With PBE, we obtain for a (001)-oriented Sc2AlN3 surface in Immm (d_slab = 4.6 Å) a work function of 3.21 eV.

Calculations on an isolated sheet of β-H2CdO2 (4 monolayers) with PBEsol+D3(BJ) yield a cleavage energy of 1.01 J/m2.

Calculations on ilmenite-type calcium stannate with PBEsol yield a volume of 13.3 Å³/atom. Experimentally, it has a volume of 13.29 Å³/atom (diffraction).

Calculations on Ni4GeSi in Pmn21 with PBEsol yield a formation energy of -0.49 eV/atom.

Calculations on a neutral Pd antisite on the Mg site in ZrAl3-type MgPd3 (32-atom simulation cell) with PBE (remark: doubtful) yield a density of states within about 0.4 eV of the Fermi level of 0.809 states/eV per atom.

Calculations on MnSn2 (manganese distannide) in I4/mcm with PBEsol yield a magnetic moment of 0.68 μB/atom.

Calculations on an Ag-on-Ni substitution in C16 Zr2Ni (Ag doping level: 25%) with PBE yield a lattice constant a of 6.614 Å, a lattice constant c of 5.271 Å, a mean distance from the doped site to its 10 nearest neighbours of 2.834 Å and a change in volume per atom of 4.143 %.

Calculations on an isolated sheet of WO2 (tungsten dioxide) in P6_3/mmc (3 monolayers) with rev-vdW-DF2 yield a cleavage energy of 0.32 J/m2.